DFT results

[HSE06@PBE] orthorhombic ordered Ge0.5Si0.5O2(010) (space group Cmmm, #65), film thickness 9.2 Å: E_vac − E_CBM = 4.95 eV
[DFT (PBEsol)] tetragonal ordered Sr0.5Ca0.5TiO3 (space group I-42m, #121), In_Ti defect, 1 out of 8 (remark: doubtful: the moment doesn't fit the electron count, so bands are partly filled on this k-mesh): net spin magnetization integrated over the cell = 0.798 Bohr magnetons, highest spin magnetic moment among all atomic sites = 0.055 Bohr magnetons
[DFT (LDA)] tetragonal Sc2Ni2Sn(100) (space group P4/mbm, #127), film thickness 7.0 Å: WF = 3.72 eV
[DFT (PBE)] orthorhombic LiSnNO (space group Pca21, #29) (remark: doubtful: it includes the strain energy of another functional's geometry): E_f = -0.90 eV atom⁻¹
[SCAN] trigonal Co2NiCu3 (space group P-3m1, #164): mean density of states in a window of roughly ±0.4 eV centred on EF = 0.632 states/eV per atom, spin polarization P close to the Fermi level = -56.63 %, highest spin magnetic moment among all atomic sites = 1.950 Bohr magnetons
[PBEsol+D3(BJ)] orthorhombic ordered In0.5Ga0.5P(100) (space group Pmn21, #31), film thickness 6.1 Å (remark: doubtful: it includes the strain energy of another functional's geometry): E_surf = 0.95 J m⁻²
[HSE06@PBE] anatase-type ZrO2(110), film thickness 7.1 Å: E_vac − E_CBM = 1.87 eV; vs expt.: ZrO2 (phase not stated): electron affinity = 2.07 eV
[PBE0@PBE] monoclinic Bi3SbTe6 (space group Cm, #8), freestanding sheet, number of layers: 2: ionization potential (IP) = 5.27 eV
[vdW-DF-cx] SnGeO4 (space group Cmmm), (100) surface, 9.8 Å film: ionization potential (IP) = 7.69 eV
[r2SCAN+D3(BJ)] 1T-SnSe2 (space group P-3m1), Al substituting for Sn, 1 in 9: length of lattice vector a = 3.823 Å, length of lattice vector c = 5.980 Å, ⟨d⟩ from the doped site to its 6 NNs = 2.596 Å, volume change per atom = -4.036 %
[HSE06@PBE] orthorhombic Mg6SiGe2(001) (space group Immm, #71), film thickness 20.2 Å (remark: doubtful: the step to a band edge, which was taken from another method's bands, may not hold here): ionization potential (IP) = 4.20 eV
[HSE06@PBE] alpha-SnSe, freestanding sheet, number of layers: 3: ionization potential (IP) = 4.64 eV; vs expt.: SnSe (orthorhombic (GeS-type, Pnma)): ionisation energy = 4.92 eV ((100) face, XPS secondary cut-off)
[DFT (PBEsol)] hexagonal ordered Hf0.9Zr0.1 (space group P-6m2, #187), V_Zr^{0} defect, Zr-rich environment, 40 atoms per supercell: E_f = 2.15 eV
[DFT (PBEsol)] monoclinic ordered Sc0.6In0.4N(100) (space group C2/m, #12), film thickness 13.8 Å: E_surf = 2.45 J m⁻²
[optB88-vdW] orthorhombic Pb3SSe2 (space group Immm, #71), S_i^{0} defect, simulation box of 30 atoms: calculated maximum bandgap in the neighbourhood of the Fermi energy = 0.500 eV, calculated E_gap (HOMO-LUMO) = 0.500 eV
[DFT (PBE)] CsCl-type MnZn, Au_Zn defect, 1 out of 16: mean density of states in a window of roughly ±0.4 eV centred on EF = 0.585 states/eV per atom, net spin magnetization integrated over the cell = 0.000 Bohr magnetons, highest spin magnetic moment among all atomic sites = 3.359 Bohr magnetons